When CeVO<sub>4</sub> [No. 141] is calculated with BLYP, the elastic stiffness coefficient c<sub>33</sub> is 249 GPa, the elastic stiffness coefficient c<sub>44</sub> is 37.6 GPa and the elastic stiffness coefficient c<sub>66</sub> is 11.9 GPa.
We ran revTPSS on CsCl-type TiNi and found that its elastic stiffness coefficient c<sub>33</sub> is 203 GPa, its elastic stiffness coefficient c<sub>44</sub> is 54.7 GPa and its elastic stiffness coefficient c<sub>66</sub> is 54.7 GPa. As measured, it has a C44 of 40 GPa (B2).
We ran PBE0 on hcp CrH and found that its elastic stiffness coefficient c<sub>33</sub> is 167 GPa, its elastic stiffness coefficient c<sub>44</sub> is 67.0 GPa and its elastic stiffness coefficient c<sub>66</sub> is 80.4 GPa.
When rock-salt LiBr [Fm-3m] is calculated with BEEF-vdW, the elastic stiffness coefficient c<sub>33</sub> is 43.8 GPa, the elastic stiffness coefficient c<sub>44</sub> is 20.4 GPa and the elastic stiffness coefficient c<sub>66</sub> is 20.4 GPa. Measurements on it find a C44 of 18.85 GPa (NaCl type, single crystal, 300 K, adiabatic).
When cubic perovskite TlMnCl3 [Pm-3m] is calculated with r²SCAN0, the elastic stiffness coefficient c<sub>33</sub> is 69.2 GPa, the elastic stiffness coefficient c<sub>44</sub> is 17.7 GPa and the elastic stiffness coefficient c<sub>66</sub> is 17.7 GPa.
When auricupride (Cu<sub>3</sub>Au) is calculated with BEEF-vdW, the elastic stiffness coefficient c<sub>33</sub> is 152 GPa, the elastic stiffness coefficient c<sub>44</sub> is 58.8 GPa and the elastic stiffness coefficient c<sub>66</sub> is 58.8 GPa. When it is measured, the C44 is 66.3 GPa (fcc, single crystal, ordered).
When brownmillerite-type Sr<sub>2</sub>Co<sub>2</sub>O<sub>5</sub> [No. 46] is calculated with r²SCAN0, the elastic stiffness coefficient c<sub>33</sub> is 217 GPa, the elastic stiffness coefficient c<sub>44</sub> is 58.8 GPa and the elastic stiffness coefficient c<sub>66</sub> is 68.7 GPa.
When A15 V3Si [Pm-3n] is calculated with AM05, the elastic stiffness coefficient c<sub>33</sub> is 252 GPa, the elastic stiffness coefficient c<sub>44</sub> is 78.3 GPa and the elastic stiffness coefficient c<sub>66</sub> is 78.3 GPa. As measured, it has a C44 of 81 GPa (300 K).
When rock salt RbI [No. 225] is calculated with r²SCAN+rVV10, the elastic stiffness coefficient c<sub>33</sub> is 33.2 GPa, the elastic stiffness coefficient c<sub>44</sub> is 2.7 GPa and the elastic stiffness coefficient c<sub>66</sub> is 2.7 GPa. Measurements on it find a C44 of 2.8 GPa (295 K).
We ran rev-vdW-DF2 on α-Mn<sub>2</sub>SiO<sub>4</sub> and found that its elastic stiffness coefficient c<sub>33</sub> is 236 GPa, its elastic stiffness coefficient c<sub>44</sub> is 40.8 GPa and its elastic stiffness coefficient c<sub>66</sub> is 30.3 GPa.
When hcp Ho [P63/mmc] is calculated with rVV10, the elastic stiffness coefficient c<sub>33</sub> is 90.6 GPa, the elastic stiffness coefficient c<sub>44</sub> is 26.9 GPa and the elastic stiffness coefficient c<sub>66</sub> is 27.4 GPa. When it is measured, the C33 is 79.6 GPa (295 K, measured values compiled by Hearmon) and the C44 is 26.1 GPa (hcp, 300 K).
When wurtzite InN [No. 186] is calculated with revPBE, the elastic stiffness coefficient c<sub>33</sub> is 198 GPa, the elastic stiffness coefficient c<sub>44</sub> is 46.9 GPa and the elastic stiffness coefficient c<sub>66</sub> is 53.3 GPa. Experiment gives InN (P63mc) a C33 of 265 GPa (film, grazing-incidence inelastic x-ray scattering), a C44 of 55 GPa (film, grazing-incidence inelastic x-ray scattering) and a C66 of 58 GPa (film, grazing-incidence inelastic x-ray scattering).
We ran r²SCAN+rVV10 on Ca2Fe2O5 [Pnma] and found that its elastic stiffness coefficient c<sub>33</sub> is 230 GPa, its elastic stiffness coefficient c<sub>44</sub> is 67.3 GPa and its elastic stiffness coefficient c<sub>66</sub> is 64.2 GPa.
When perovskite NaOsO<sub>3</sub> is calculated with revTPSS, the elastic stiffness coefficient c<sub>33</sub> is 249 GPa, the elastic stiffness coefficient c<sub>44</sub> is 66.6 GPa and the elastic stiffness coefficient c<sub>66</sub> is 71.7 GPa.
When tetragonal TlInSe2 [I4/mcm] is calculated with LDA, the elastic stiffness coefficient c<sub>33</sub> is 86.0 GPa, the elastic stiffness coefficient c<sub>44</sub> is 15.3 GPa and the elastic stiffness coefficient c<sub>66</sub> is 13.8 GPa. Measurements on TlInSe2 (I4/mcm) find a C33 of 83.54 GPa (single crystal, ultrasonic pulse-echo overlap), a C44 of 11.88 GPa (single crystal, ultrasonic pulse-echo overlap) and a C66 of 11.24 GPa (single crystal, ultrasonic pulse-echo overlap).
When jadarite (NaLiHSiB<sub>3</sub>O<sub>8</sub>) is calculated with HSE06, the elastic stiffness coefficient c<sub>33</sub> is 128 GPa, the elastic stiffness coefficient c<sub>44</sub> is 32.1 GPa and the elastic stiffness coefficient c<sub>66</sub> is 29.0 GPa.
We ran BEEF-vdW on orthorhombic Cr<sub>3</sub>C<sub>2</sub> and found that its elastic stiffness coefficient c<sub>33</sub> is 492 GPa, its elastic stiffness coefficient c<sub>44</sub> is 231 GPa and its elastic stiffness coefficient c<sub>66</sub> is 241 GPa.
We ran r²SCAN+rVV10 on geikielite (MgTiO<sub>3</sub>) and found that its elastic stiffness coefficient c<sub>33</sub> is 286 GPa, its elastic stiffness coefficient c<sub>44</sub> is 88.4 GPa and its elastic stiffness coefficient c<sub>66</sub> is 100 GPa.
When filled skutterudite PrRu4P12 is calculated with revPBE+D3, the elastic stiffness coefficient c<sub>33</sub> is 331 GPa, the elastic stiffness coefficient c<sub>44</sub> is 109 GPa and the elastic stiffness coefficient c<sub>66</sub> is 109 GPa.
We ran revPBE+D3 on β-GaS [No. 194] and found that its elastic stiffness coefficient c<sub>33</sub> is 57.7 GPa, its elastic stiffness coefficient c<sub>44</sub> is 14.0 GPa and its elastic stiffness coefficient c<sub>66</sub> is 42.3 GPa. In the lab, it shows a C33 of 36 GPa (295 K, ultrasound), a C44 of 9.8 GPa (Brillouin scattering by Polian et al.) and a C66 of 44.3 GPa (Brillouin scattering by Polian et al.).
When SrIn<sub>2</sub>As<sub>2</sub> [No. 194] is calculated with BLYP, the elastic stiffness coefficient c<sub>33</sub> is 72.7 GPa, the elastic stiffness coefficient c<sub>44</sub> is 23.9 GPa and the elastic stiffness coefficient c<sub>66</sub> is 27.1 GPa.
We ran r²SCAN on rutile GeO<sub>2</sub> and found that its elastic stiffness coefficient c<sub>33</sub> is 580 GPa and its elastic stiffness coefficient c<sub>66</sub> is 263 GPa. In experiments on it, the C33 is 599.4 GPa (rutile structure, 298 K) and the C66 is 258.4 GPa (single crystal, ultrasonics).
When magnesite (MgCO3) [R-3c] is calculated with revTPSS, the elastic stiffness coefficient c<sub>33</sub> is 147 GPa, the elastic stiffness coefficient c<sub>44</sub> is 55.9 GPa and the elastic stiffness coefficient c<sub>66</sub> is 91.1 GPa. Measurements on it find a C33 of 153.7 GPa (Brillouin spectroscopy), a C44 of 54.8 GPa (magnesite) and a C66 of 93 GPa (Brillouin scattering).
When K<sub>2</sub>Mg(CO<sub>3</sub>)<sub>2</sub> [No. 166] is calculated with revPBE, the elastic stiffness coefficient c<sub>33</sub> is 31.5 GPa, the elastic stiffness coefficient c<sub>44</sub> is 12.0 GPa and the elastic stiffness coefficient c<sub>66</sub> is 39.5 GPa.